Simulation summary

When NZnZr₂ (R3m, rhombohedral) is calculated with HSE06, the theoretical band gap is 0.0 eV.

We ran HSE06 on Sr3CaO4 (Pm-3m) (+1% uniaxial strain along [001], other dimensions held) and found that its theoretical band gap is 4.8 eV.

We ran GW (G0W0 from HSE06) on CsRbSn2O3 (R-3m) (at 4.5 GPa) and found that its theoretical band gap is 1.9 eV.

When Ag2CaSiTe4 (I-42m) is calculated with PBEsol, the theoretical band gap is 1.0 eV.

When ClHSSr (P6₃mc, hexagonal) is calculated with MN15, the theoretical band gap is 6.1 eV.

When Ba2BiO6Ta (R-3) is measured, the band gap is 3.2 eV (film, 40 nm, optical absorption). When cubic Ba₂BiO₆Ta (Fm-3m, cubic) is calculated with HSE06, the theoretical band gap is 3.7 eV.

Experiment gives GeS0.5Se0.5 (alloy, Pnma) at ambient pressure a band gap of 1.28 eV (optical absorption). When ordered GeS₀.₅Se₀.₅ (I4₁/amd, tetragonal) (at 2 GPa) is calculated with vdW-DF2, the theoretical band gap is 0.4 eV.

When AsB₄N₂P (R3m, rhombohedral) (uniaxial [11-20] strain of +0.8%) is calculated with HSE06, the theoretical band gap is 0.6 eV.

We ran PBEsol+SOC on AsFe₅Si (P4/mmm, tetragonal) and found that its theoretical band gap is 0.0 eV.

When uzonite (As₄S₅) (at 4 GPa) is calculated with PBE0-1/3, the theoretical band gap is 3.2 eV.

We ran HSE12s on Ag₄BaMg₂ (I4/mmm, tetragonal) and found that its theoretical band gap is 0.0 eV.

We ran AM05 on RuIrNi2Al4 (Pmm2) and found that its theoretical band gap is 0.0 eV.

When beta-Mo₂O₈Zr (uniaxial [100] strain of -2%) is calculated with PBEsol, the theoretical band gap is 2.9 eV.

When ordered PtSe₀.₅S₀.₅ (Fmmm, orthorhombic) (uniaxial [100] strain of -0.75%) is calculated with HSE06, the theoretical band gap is 1.4 eV.

Measurements on O4ScV (I41/amd) at ambient pressure find an optical gap of 3.49 eV (77 K, lowest band of the luminescence excitation spectrum). We ran HSEsol on O₄ScV (P2/c, monoclinic) (at 12 GPa) and found that its theoretical band gap is 3.3 eV.

When AlBN2 (Cm) is calculated with DSH, the theoretical band gap is 4.9 eV.